Computed values

rhombohedral Fe2Co4InSi [#166] by PBE (remark: doubtful) => D(E) averaged from about 0.2 eV below to about 0.2 eV above EF 0.508 states/eV per atom, degree of spin polarisation around EF -22.78 %
orthorhombic TiVSi4 [#38] by PBE => volume per atom 13.7 Å³/atom
monoclinic HfNiSi4 [#13], in the unit cell of TiNiSi4 by PBEsol => average nearest-neighbor distance ⟨dNN⟩ 2.406 angstrom, mean Hf-site bond distance (CN = 10) 2.649 angstrom
WZ indium(III) phosphide by GW (G₀W₀@LDA) => calculated energy gap 1.04 eV; vs experiment: InP (P63mc): band gap = 1.42 eV (nanostructure, 300 K, photoluminescence)
rhombohedral GdAgS2 [#160], ε_biax = -3.6% in the (0001) plane by MACE-MPA-0 (machine-learned potential) => volume per atom 25.9 Å³/atom; vs experiment: unstrained GdAgS2 (P21): volume = 22.65 Å³/atom (diffraction)
monoclinic Ga3PAs2 [#8], uniaxial strain ε = -2.4% along [001] by PBE => volume per atom 22.5 Å³/atom
monoclinic SnPbSi2P2As2 [#8], in the unit cell of SnPbGe2P2As2 by r2SCAN => calculated energy gap 0.00 eV
monoclinic SnGeSiN4 [#8], ε_biax = -1% in the (001) plane by PBEsol => calculated energy gap 1.12 eV
orthorhombic Hf2ZrNbO8 [#25] by PBEsol => volume per atom 10.7 Å³/atom
ScAlO3 [C2/m], -2% uniaxial strain along [010] by PBE => volume per atom 10.5 Å³/atom; vs experiment: unstrained ScAlO3 (Pnma): volume = 9.30 Å³/atom (283 K, diffraction)
rhombohedral ordered Sc0.5In0.5N [#166] by PBE => formation enthalpy -0.81 eV/atom
rhombohedral ordered Hf0.4Ti0.6N [#166] by PW91 (remark: doubtful: it includes the strain energy of another functional's geometry) => formation enthalpy -1.95 eV/atom